formula  space group  case  method  result  expt.
GeSn4  C2/m  As substituting for Sn (site 3 of 4), 1 in 24  PBEsol  lattice constant a 7.793 Å; lattice constant b 4.490 Å; lattice constant c 18.59 Å; mean distance from the doped site to its 4 nearest neighbours 2.710 Å; change in volume per atom -0.610 %  -
In2Ga2SSe3  P3m1  Si substituting for Ga (next to 1 In and 3 Se), under +1% of biaxial strain in the (0001) plane (on the ordered crystal's own axes), 1 in 8  PBE+D3(BJ)  lattice constant a 3.889 Å; lattice constant c 16.01 Å; mean distance from the doped site to its 4 nearest neighbours 2.447 Å; change in volume per atom -0.317 %  -
AlGa5As6  Pm, no. 6  Sn incorporated on the Ga sublattice (site 4 of 5), sublattice concentration 1/10  r2SCAN  lattice constant a 7.020 Å; lattice constant b 4.058 Å; lattice constant c 9.920 Å; mean distance from the doped site to its 4 nearest neighbours 2.631 Å; change in volume per atom 3.425 %  -
Zn4S3Se  P3m1, no. 156  -  PBEsol  lattice constant a 3.832 Å; lattice constant c 12.56 Å  -
NbTiO4  Cmmm, no. 65  -  PBEsol  lattice constant a 6.620 Å; lattice constant b 6.755 Å; lattice constant c 2.956 Å; density 5.144 g/cm³; mean distance to the nearest neighbour 1.982 Å; shortest distance between two atoms 1.970 Å  -
demicheleite-(Br) (bismuth sulfide bromide)  Pnma, no. 62  Pb incorporated on the Bi sublattice, 12.5% Pb-doped  PBE+D3(BJ)  lattice constant a 8.200 Å; lattice constant b 4.075 Å; lattice constant c 9.557 Å; mean distance from the doped site to its 5 nearest neighbours 2.905 Å; change in volume per atom -0.376 %  -
α-GeSe  Pnma  -  rVV10  lattice constant a 11.27 Å; lattice constant b 3.945 Å; lattice constant c 4.511 Å; density 5.020 g/cm³; mean distance to the nearest neighbour 2.617 Å; mean spacing of the layers 5.636 Å  a = 10.84 Å (orthorhombic layered alpha phase, powder, Pnma setting, X-ray diffraction reference card, on the paper's own axes), density 5.6 g/cm³ (orthorhombic, 298 K)
Zn2AuMn  P4/mmm, no. 123  -  PBEsol  lattice constant a 2.784 Å; lattice constant c 7.293 Å; density 11.24 g/cm³; mean distance to the nearest neighbour 2.638 Å; shortest distance between two atoms 2.591 Å  -
In2Sc2YN5  R3m, no. 160  Zr incorporated on the Sc sublattice (site 1 of 2), 16.7% Zr-doped  r2SCAN  lattice constant a 3.299 Å; lattice constant c 40.13 Å; mean distance from the doped site to its 6 nearest neighbours 2.261 Å; change in volume per atom 0.271 %  -
Ga3SbAs2  P3m1, no. 156  Pb incorporated on the Ga sublattice (next to 3 As and 1 Sb), 8.33% Pb-doped  PBE  lattice constant a 4.246 Å; lattice constant c 10.34 Å; mean distance from the doped site to its 4 nearest neighbours 2.814 Å; change in volume per atom 3.636 %  -
Bi3Sr4  I-43d, no. 220  -  LDA  lattice constant a 9.908 Å  a = 10.101 Å (diffraction)
Y2C electride  R-3m  -  PBE  lattice constant a 3.599 Å; lattice constant c 18.38 Å; density 4.586 g/cm³; mean distance to the nearest neighbour 2.475 Å; shortest distance between two atoms 2.475 Å  a = 3.616, c = 17.965 Å
TlAgTe  Pnma, no. 62  Bi incorporated on the Te sublattice, sublattice concentration 1/8  r2SCAN  lattice constant a 8.856 Å; lattice constant b 4.884 Å; lattice constant c 7.903 Å; mean distance from the doped site to its 4 nearest neighbours 2.909 Å; change in volume per atom -0.055 %  -
Cs2AgInBr6  I4/mmm  I substituting for Br, 1 in 18  PBE  lattice constant a 7.968 Å; lattice constant c 11.29 Å; mean distance from the doped site to its 2 nearest neighbours 2.911 Å; change in volume per atom 1.727 %  -
body-centered tetragonal zinc(II) oxide  -  Al incorporated on the Zn sublattice, sublattice concentration 1/16  PBEsol  lattice constant a 5.528 Å; lattice constant c 3.243 Å; mean distance from the doped site to its 4 nearest neighbours 1.801 Å; change in volume per atom -0.169 %  -
AlGaIn2Sb4  Pmm2, no. 25  Hg incorporated on the Ga sublattice, sublattice concentration 1/4  PBEsol  lattice constant a 4.466 Å; lattice constant b 8.963 Å; lattice constant c 6.368 Å; mean distance from the doped site to its 4 nearest neighbours 2.771 Å; change in volume per atom 0.734 %  -
Al2Ru  I4/mmm, no. 139  -  r2SCAN  lattice constant a 3.122 Å; lattice constant c 8.440 Å  -
GaScAlN3  I4mm, no. 107  Zn incorporated on the Ga sublattice, sublattice concentration 1/5  PBEsol  lattice constant a 3.044 Å; lattice constant c 12.69 Å; mean distance from the doped site to its 6 nearest neighbours 2.199 Å; change in volume per atom 0.360 %  -
WMoS4  P-3m1  P substituting for S (site 3 of 4), 1 in 32  r²SCAN+D3(BJ)  lattice constant a 3.176 Å; lattice constant c 24.53 Å; mean distance from the doped site to its 3 nearest neighbours 2.407 Å; change in volume per atom -0.441 %  -
SnCu2CaSe4  I-4, no. 82  Ni incorporated on the Cu sublattice (site 1 of 2), sublattice concentration 1/8  PBEsol  lattice constant a 5.828 Å; lattice constant c 11.92 Å; mean distance from the doped site to its 4 nearest neighbours 2.342 Å; change in volume per atom -0.281 %  -
Ir2RuSc3P3  Amm2, no. 38  -  PBEsol  lattice constant a 3.790 Å; lattice constant b 11.00 Å; lattice constant c 6.352 Å  -
SnGeSb2Te5  Cm, no. 8  -  r2SCAN  lattice constant a 13.72 Å; lattice constant b 6.178 Å; lattice constant c 9.706 Å; density 6.023 g/cm³; mean distance to the nearest neighbour 2.879 Å; β of the conventional cell 134.0 °  SnGeSb2Te5 (trigonal, P-3m1): density 6.46 g/cm³ (X-ray density)
Hg6S2Se3Te  P3m1, no. 156  -  LDA  lattice constant a 4.266 Å; lattice constant c 21.00 Å  -
Zn2MgO3  R3, no. 146  Cl incorporated on the O sublattice (site 3 of 4), 16.7% Cl-doped  r2SCAN  lattice constant a 5.835 Å; lattice constant c 16.39 Å; mean distance from the doped site to its 4 nearest neighbours 2.459 Å; change in volume per atom 13.31 %  -
strontium titanium oxide (SrTiO3)  Pm, no. 6  Fe incorporated on the Ti sublattice, sublattice concentration 1/6  PBE  lattice constant a 3.920 Å; lattice constant b 3.928 Å; lattice constant c 3.917 Å; mean distance from the doped site to its 6 nearest neighbours 1.928 Å; change in volume per atom -2.067 %  -
Zn3Mg5O8  P-1, no. 2  -  PBE  lattice constant a 3.030 Å; lattice constant b 6.764 Å; lattice constant c 8.016 Å  -
MoWS3Te  P3m1, no. 156  -  rev-vdW-DF2  lattice constant a 3.254 Å; lattice constant c 12.80 Å  -
Pb5S2Se2Te  I4mm, no. 107  -  PBEsol  lattice constant a 4.309 Å; lattice constant c 30.64 Å; density 8.088 g/cm³; mean distance to the nearest neighbour 2.918 Å; shortest distance between two atoms 2.841 Å  -
Sn4VS5Se5  Cm, no. 8  Cl incorporated on the S sublattice (site 5 of 5), 10% Cl-doped  PBE+D3(BJ)  lattice constant a 22.63 Å; lattice constant b 3.707 Å; lattice constant c 8.753 Å; mean distance from the doped site to its 3 nearest neighbours 2.710 Å; change in volume per atom 1.253 %  -
AlGa2In2As5  R3m, no. 160  -  PBE  lattice constant a 4.186 Å; lattice constant c 51.42 Å; density 4.919 g/cm³; mean distance to the nearest neighbour 2.523 Å; shortest distance between two atoms 2.471 Å  -
Sc2AlN3  I4/mmm, no. 139  -  r2SCAN  lattice constant a 3.119 Å; lattice constant c 13.01 Å; density 4.169 g/cm³; mean distance to the nearest neighbour 2.087 Å; shortest distance between two atoms 2.062 Å  -
RuNb3N4  P3m1, no. 156  with -0.75% equibiaxial strain applied parallel to (0001)  PBEsol  lattice constant a 3.082 Å; lattice constant c 10.13 Å  -